First-principles data

## Ir2 Si2 Sm3 (Cmcm)
the Hubbard-I limit (on PBEsol, with multiplets scaled to measurement) results
height of the empty 4f level above the Fermi level: 1.32 eV
valence of the lanthanide in the Hubbard-I limit: 3

## Sm3ZrBi5 (P63/mcm)
the Hubbard-I limit (on PBEsol, with multiplets scaled to measurement) results
height of the empty 4f level above the Fermi level: 0.62 eV
valence of the lanthanide in the Hubbard-I limit: 3

## inverse perovskite Sm$_{3}$SnN
the Hubbard-I limit (on PBEsol, with multiplets scaled to measurement) results
height of the empty 4f level above the Fermi level: 0.90 eV
valence of the lanthanide in the Hubbard-I limit: 3

## Al2 Sm1 Sn2 (P$\bar{3}$m1)
the Hubbard-I limit (on PBEsol, with multiplets scaled to measurement) results
height of the empty 4f level above the Fermi level: 0.48 eV
valence of the lanthanide in the Hubbard-I limit: 3